How well do first-principles methods describe C4H8Cl4NOP (P21/c)?

Volume: measured: 13.04 Å³/atom (298 K, diffraction) | calculated: r2SCAN+rVV10 12.17 Å³/atom